First-principles data

According to MACE-MPA-0 (machine-learned potential), thenardite (sodium sulfate) (No. 70) has a volume of 13.3 Å³/atom. Experimentally, it has a volume of 12.67 Å³/atom (diffraction).

At the PET-OMat-S (machine-learned potential) level, Fe<sub>3</sub>Co (No. 65) shows a volume of 11.5 Å³/atom.

At the SevenNet-0+D3(BJ) (machine-learned potential) level, BiSbTe<sub>3</sub> (No. 8) shows a volume of 32.4 Å³/atom.

According to GGA-PBEsol, AgInSn (No. 38) has a volume of 22.4 Å³/atom.

According to SevenNet-0 (machine-learned potential), CuAu-ordered GaP<sub>0.5</sub>As<sub>0.5</sub> has a volume of 22.1 Å³/atom.

According to MEAM (force field), MnCoFe3Ni3 (P-4m2) has a volume of 11.6 Å³/atom.

According to GGA-PBEsol, aluminum diboride (No. 191) has a volume of 8.5 Å³/atom.

At the PET-OMat-S (machine-learned potential) level, Zr<sub>2</sub>HfTiGe<sub>4</sub>Si<sub>4</sub> (No. 5) shows a volume of 16.9 Å³/atom.

According to DFT-LDA, SiGe (Pmma) has a volume of 20.6 Å³/atom.

At the PET-MAD-S 1.6 (machine-learned potential) level, TiMoN2 (P-6m2) shows a volume of 9.6 Å³/atom.

According to SevenNet-0+D3(BJ) (machine-learned potential), CdHg5SeS5 (Pm) has a volume of 26.5 Å³/atom.

According to GGA-PBE, FePtNi (No. 156) has a volume of 13.1 Å³/atom.

According to GGA-PBE, rock-salt RbF (Fm-3m) has a volume of 23.7 Å³/atom. Experimentally, it has a volume of 22.43 Å³/atom (diffraction).

At the MACE-MPA-0+D3(BJ) (machine-learned potential) level, ordered Hf<sub>0.75</sub>Ti<sub>0.25</sub>O<sub>2</sub> (No. 71) shows a volume of 12.0 Å³/atom.

At the GGA-PBE level, ordered PbS<sub>0.4</sub>Se<sub>0.6</sub> (No. 12) shows a volume of 28.8 Å³/atom.

At the SevenNet-0 (machine-learned potential) level, HfSnO<sub>4</sub> (No. 12) shows a volume of 14.2 Å³/atom.